Simulation summary

triclinic C₃₈H₄₀Cl₆N₆O₂S₂ in P-1, at 1 GPa by DD-r2SCANH -> calculated band-gap energy 1.2 eV
W4Cr9 in R-3m by MACE-MPA-0 (machine-learned potential) -> lowest ω_opt(Γ) (< 0 if imaginary) 40.12 cm⁻¹
hexagonal AlScMg₄O₇ in P6₃/mmc by rigid-ion Morse (force field) -> lowest ω_opt(Γ) (< 0 if imaginary) 33.06 cm⁻¹
Kr in P63/mmc, at 8 GPa by HSE06+D3 -> electron effective mass 0.34 m₀ [lab value: Kr (solid, Fm-3m) at ambient pressure: electron mass = 0.5 m_e (from Wannier series of methyl iodide impurity, impurity absorption spectra)]
trigonal CdGeTeO₆ in P312 by r²SCAN -> Debye temperature derived from elastic moduli 454.5 K
Zr2Nb2Si3 in C2/m by PET-OMat-S (machine-learned potential) (remark: without LO-TO splitting) -> highest phonon wavenumber at q = 0 (without LO–TO splitting) 433 cm⁻¹
Ge2TeSe6 in C2/m, -0.8% biaxial strain in the (010) plane by r2SCAN+rVV10 -> mean atomic volume 24 Å^3/atom
rhombohedral NiPt₃S₈ in R-3m, biaxially strained by +2.4% in the (10-10) plane by LDA -> calculated band-gap energy 0.2 eV
chalcopyrite AgGaS2 in I-42d, +1% uniaxial strain along [100] by HSEsol -> calculated band-gap energy 2.1 eV [lab value: unstrained AgGaS2 (I-42d): band gap = 2.73 eV]
hexagonal ZnLaSi in P-6m2 by HSE06 -> average DOS within approximately ±0.2 eV of the Fermi level 0.513 states/eV per atom, average Fermi velocity 4.559 10⁵ m/s
Zr3TaC2 in C2/m by HSEsol+SOC -> calculated band-gap energy 0.0 eV
rhombohedral Sn₄SiGe₃ in R3m by PBEsol -> ΔEf 0.1 eV atom⁻¹
cubic ZnMgSc₆O₂ in Fm-3m, biaxially strained by +1.6% in the (110) plane by rMS-RPBEl -> average DOS within approximately ±0.2 eV of the Fermi level 0.500 states/eV per atom
tetragonal Bi₂Ca₂KCs in P4mm by PBEsol -> elastic constant C33 26.93 GPa, elastic constant C44 5.06 GPa, median optical transition energy E_med 3.003 eV, Poisson's ratio νH in the Hill approximation 0.294, aggregate compressional wave velocity VP 2.545 km/s, vt (polycrystal) 1.376 km/s
BaLaFeRuO6 in I-4 by r²SCAN -> magnetic moment 0.7 μB per atom
Ga4Al2As3Sb3 in P3m1 by N12-SX -> calculated band-gap energy 0.4 eV